{"formula": "tetragonal Mo₂Ag₂Cu", "sg": "No. 107", "case": "shear strain of +2.25% between the [100] and [001] directions", "xc": "DFT (PBE)", "average nearest-neighbor distance [Å]": 2.687, "shortest center-to-vertex distance in the Cu coordination polyhedron [Å]": 2.672, "distance from copper to the furthest atom in its first coordination sphere [Å]": 2.807}
{"formula": "trigonal TaW₃S₄Se₄", "sg": "No. 156", "case": "shear strain of +2.4% between the [11̄00] and [112̄0] directions", "xc": "PBE+D3(BJ)", "calculated band gap Eg [eV]": 0.00}
{"formula": "tetragonal ordered MnSe₀.₂₅Te₀.₇₅", "sg": "No. 99", "xc": "rev-vdW-DF2", "remark": "not the ground state", "net magnetization [μB per atom]": 0.74}
{"formula": "MgAu2SnS4", "sg": "I-4", "xc": "DFT (PBEsol)", "ρ [g cm⁻³]": 6.021, "average nearest-neighbor distance [Å]": 2.451, "unit-cell parameter a [Å]": 5.663, "length of lattice vector c [Å]": 11.44, "mean bond length between the Au site and its 4 nearest neighbours [Å]": 2.472}
{"formula": "rhombohedral zinc germanium dinitride (ZnGeN₂)", "sg": "No. 160", "case": "P = 5 GPa", "xc": "PET-MAD-S 1.6 (machine-learned potential)", "mean atomic volume [Å3/atom]": 11.2, "observed": "ZnGeN2 (Pna21) at ambient pressure: volume = 11.40 Å³/atom (diffraction)"}
{"formula": "monoclinic ordered GaP₀.₄As₀.₆", "sg": "No. 8", "case": "[100] axis strained by +4.5%, remaining dimensions unchanged", "xc": "GFN1-xTB (tight binding)", "E_strain [meV atom⁻¹]": 15.83, "uniaxial tensile stress (negative in compression) [GPa]": 4.592}
{"formula": "trigonal ordered Mg₀.₁₂₅Hg₀.₂₅Zn₀.₆₂₅Te", "sg": "No. 156", "xc": "PET-MAD-S 1.6 (machine-learned potential)", "B0 [GPa]": 43}
{"formula": "monoclinic SbGaAs₂", "sg": "No. 6", "xc": "PET-OMAD-S (machine-learned potential)", "B0 [GPa]": 27}
{"formula": "orthorhombic Li₄VO₄", "sg": "No. 63", "xc": "PBE+U", "mean atomic volume [Å3/atom]": 10.1}
{"formula": "γ-dicobalt silicate", "case": "-1.5% (001) biaxial strain", "xc": "DFT-LDA", "net magnetization [μB per atom]": 0.86}
{"formula": "Cu4HfSnO8", "sg": "P2/m", "case": "on the lattice of Cd4HfSnO8", "xc": "DFT (PBE)", "net magnetization [μB per atom]": 0.05}
{"formula": "cubic MgRh₂Sn", "sg": "No. 225", "xc": "LAK", "DOS near EF (about ±0.2 eV) [states/eV per atom]": 0.381, "average electron speed at the Fermi level [10⁵ m/s]": 4.519}